{"compound": "Na2Eu2Ti3O10", "space_group": "I4/mmm", "method": "the Hubbard-I limit (on PBEsol, with multiplets scaled to measurement)", "E_CT (VB → 4f) [eV]": 2.1, "Hubbard-I lanthanide valency": 3}
{"compound": "O4SbYb", "space_group": "I41/amd, no. 141", "method": "the Hubbard-I limit (on PBEsol, with multiplets scaled to measurement)", "E_CT (VB → 4f) [eV]": 4.4, "Hubbard-I lanthanide valency": 3}
{"compound": "EuO6SbSr2", "space_group": "R-3, no. 148", "method": "the Hubbard-I limit (on PBEsol, with multiplets scaled to measurement)", "E_CT (VB → 4f) [eV]": 3.35, "Hubbard-I lanthanide valency": 3}
{"compound": "BEuO3", "space_group": "R-3c, no. 167", "method": "the Hubbard-I limit (on PBEsol, with multiplets scaled to measurement)", "E_CT (VB → 4f) [eV]": 3.1, "Hubbard-I lanthanide valency": 3}
{"compound": "KEuO2", "space_group": "R-3m", "method": "the Hubbard-I limit (on PBEsol, with multiplets scaled to measurement)", "E_CT (VB → 4f) [eV]": 3.19, "Hubbard-I lanthanide valency": 3}
{"compound": "Eu2O2(SO4)", "space_group": "C2/c", "method": "the Hubbard-I limit (on PBEsol, with multiplets scaled to measurement)", "E_CT (VB → 4f) [eV]": 3.31, "Hubbard-I lanthanide valency": 3}
{"compound": "Eu2O3", "space_group": "C2/m, no. 12", "method": "the Hubbard-I limit (on PBEsol, with multiplets scaled to measurement)", "E_CT (VB → 4f) [eV]": 3.3, "Hubbard-I lanthanide valency": 3}
{"compound": "Ba2EuTaO6", "space_group": "I4/m", "method": "the Hubbard-I limit (on PBEsol, with multiplets scaled to measurement)", "E_CT (VB → 4f) [eV]": 3.3, "Hubbard-I lanthanide valency": 3}
{"compound": "EuLiO2", "space_group": "Pnma, no. 62", "method": "the Hubbard-I limit (on PBEsol, with multiplets scaled to measurement)", "E_CT (VB → 4f) [eV]": 3.4, "Hubbard-I lanthanide valency": 3}
{"compound": "Ba2BiEuO6", "space_group": "R-3, no. 148", "method": "the Hubbard-I limit (on PBEsol, with multiplets scaled to measurement)", "E_CT (VB → 4f) [eV]": 3.3, "Hubbard-I lanthanide valency": 3}